Q: What does MS-B86bl give for TaPd [P4/nmm] (+0.8% uniaxial strain along [100])?
A: The average DOS within approximately ±0.2 eV of the Fermi level is 0.509 states/eV per atom, the mean carrier speed at the Fermi energy is 4.728 10⁵ m/s, the ΔE vs. the undeformed cell is 0.374 meV per atom and the tension-positive uniaxial stress is 0.876 GPa.

Q: What does r2SCAN give for the cadmium mercury zinc sulfide CdHgZn$_4$S$_6$ [P3m1]?
A: The min. optical phonon freq. at Γ (imag. as negative) is 22.57 cm⁻¹.

Q: What does HSE06 give for Zn$_4$Te$_3$O [P$\bar{4}$3m]?
A: The average volume per atom is 23.7 Å³/atom.

Task: estimate the r2SCAN result for the lithium yttrium palladium silicide LiYPdSi [F$\bar{4}$3m].
Answer: effective mass of electrons 0.44 mₑ

Measurements on PdCu3 (P4/mmm) find a volume of 12.50 Å³/atom (diffraction).
Q: What does LAK give for the Pd-Cu compound PdCu$_3$ [P6$_3$/mmc]?
A: The average volume per atom is 13.3 Å³/atom.

Task: estimate the MS-B86bl result for the V-In compound V$_3$In [Cmmm].
Answer: average DOS within approximately ±0.2 eV of the Fermi level 1.204 states/eV per atom and mean carrier speed at the Fermi energy 2.602 10⁵ m/s

Q: What does r2SCAN+rVV10 give for the Ir-Al compound IrAl$_5$ [I4/mcm]?
A: The average DOS within approximately ±0.4 eV of the Fermi level is 0.267 states/eV per atom.

Task: estimate the MACE-MPA-0 (machine-learned potential) result for the tantalum vanadium nitride TaVN$_2$ [Pmm2].
Answer: G$_H$ 129.0 GPa, Young's modulus (Voigt–Reuss–Hill average) 340.4 GPa, ν (Hill average) 0.320, aggregate compressional wave velocity V$_P$ 6.683 km/s, transverse acoustic velocity v$_T$ in polycrystalline form 3.442 km/s and Debye temperature from elastic wave velocities 534.2 K

Q: What does PBEsol give for MoSi2-type Au2Al [I4/mmm] (+3% biaxial strain in the (110) plane)?
A: The average DOS within approximately ±0.2 eV of the Fermi level is 0.224 states/eV per atom, the mean carrier speed at the Fermi energy is 11.86 10⁵ m/s and the mean in-plane stress σ$_∥$ (positive = tensile) is 3.924 GPa.

Q: What does LDA give for K$_4$H$_3$Br [Pmmm] (remark: doubtful)?
A: The direction-averaged hole mass m$_h$ (harmonic mean) is 1.651 mₑ.

Q: What does AM05 give for ordered GaSb$_{0.2}$As$_{0.8}$ [I$\bar{4}$m2]?
A: The average volume per atom is 23.9 Å³/atom.

As measured, Rh (ccp, Fm-3m) has a density of 12.41 g/cm³ (293 K).
Q: What does r2SCAN give for Rh [P63/mmc]?
A: The ρ is 12.39 g/cm³, the mean NN distance is 2.691 angstrom, the length of lattice vector a is 2.693 angstrom, the c-axis length is 8.784 angstrom and the shortest interatomic distance involving Rh is 2.691 angstrom.

Q: What does PBEsol give for ZnAl4As4S [R3m] (remark: doubtful)?
A: The effective mass of electrons is 0.16 mₑ.

Q: What does HLE17 give for CsLiZnSe2 [I-4m2]?
A: The computed lowest direct bandgap is 2.776 eV.

Q: What does r2SCAN give for the calcium gallium silicide Ca$_2$GaSi$_3$ [Pmm2]?
A: The average DOS within approximately ±0.2 eV of the Fermi level is 0.382 states/eV per atom, the orientationally averaged unscreened plasma frequency is 4.780 eV and the orientation-averaged ρλ product is 15.94 10⁻¹⁶ Ω m².

Q: What does r2SCAN give for Ni5In [P-62m] (on the lattice of Cu5In)?
A: The net spin moment is 0.44 Bohr magnetons per atom.